At the hybrid DFT (HSE06) level, monoclinic CaGa4O7 [C2/c] (temperature: 300) shows a lattice thermal conductivity along the c axis at 300 K (BTE, HSE06) of 10.66 W/(m K).
At the hybrid DFT (HSE06) level, cubic Hg3BeTe4 [P-43m] (temperature: 300) shows a lattice thermal conductivity along the c axis at 300 K (BTE, HSE06) of 1.45 W/(m K).
At the hybrid DFT (HSE06) level, tetragonal ZnInGaSe4 [I-4] (temperature: 300) shows a lattice thermal conductivity along the c axis at 300 K (BTE, HSE06) of 7.00 W/(m K).
According to hybrid DFT (HSE06), orthorhombic ZnInAsSe [Pmn2_1] (temperature: 300, grain: 20) has a lattice thermal conductivity along the c axis at 300 K (BTE, HSE06) of 9.77 W/(m K).
At the hybrid DFT (HSE06) level, CaAs2O6 [P-31m] (temperature: 300) shows a lattice thermal conductivity along the c axis at 300 K (BTE, HSE06) of 7.50 W/(m K).
At the hybrid DFT (HSE06) level, trigonal AlSiCN [P3m1] (temperature: 300) shows a lattice thermal conductivity along the c axis at 300 K (BTE, HSE06) of 240.46 W/(m K).
According to hybrid DFT (HSE06), 1:2 ordered perovskite barium magnesium tantalate (temperature: 300) has a lattice thermal conductivity along the c axis at 300 K (BTE, HSE06) of 5.02 W/(m K).
At the hybrid DFT (HSE06) level, trigonal HgGeTeO6 [P312] (temperature: 300) shows a lattice thermal conductivity along the c axis at 300 K (BTE, HSE06) of 2.73 W/(m K).
At the hybrid DFT (HSE06) level, Li2Sn2Se3 [C2/c] (temperature: 300) shows a lattice thermal conductivity along the c axis at 300 K (BTE, HSE06) of 0.92 W/(m K).
According to hybrid DFT (HSE06), tetragonal Ag2GaAlS4 [I-4] (temperature: 300) has a lattice thermal conductivity along the c axis at 300 K (BTE, HSE06) of 1.13 W/(m K).
According to hybrid DFT (HSE06), TlCuZrSe3 [Cmcm] (temperature: 300) has a lattice thermal conductivity along the c axis at 300 K (BTE, HSE06) of 1.12 W/(m K). Experiment gives TlCuZrSe3 (Cmcm) a thermal conductivity of 0.88 W/(m K) (295 K).
According to hybrid DFT (HSE06), trigonal PbBAsO5 [P3_1] (temperature: 300) has a lattice thermal conductivity along the c axis at 300 K (BTE, HSE06) of 2.22 W/(m K).
According to hybrid DFT (HSE06), cubic cadmium polonide [F-43m] (temperature: 300) has a lattice thermal conductivity along the c axis at 300 K (BTE, HSE06) of 4.06 W/(m K).
According to hybrid DFT (HSE06), orthorhombic In2AlN3 [Cmc2_1] (temperature: 300) has a lattice thermal conductivity along the c axis at 300 K (BTE, HSE06) of 56.32 W/(m K).
According to hybrid DFT (HSE06), LiAlTe2 [I-42d] (temperature: 300) has a lattice thermal conductivity along the c axis at 300 K (BTE, HSE06) of 8.84 W/(m K).
At the hybrid DFT (HSE06) level, B1 magnesium sulphide (temperature: 300) shows a lattice thermal conductivity along the c axis at 300 K (BTE, HSE06) of 15.71 W/(m K) and a HSE06 gain in phonon thermal conductivity at 300 K on removing isotope scattering of 4.56 %.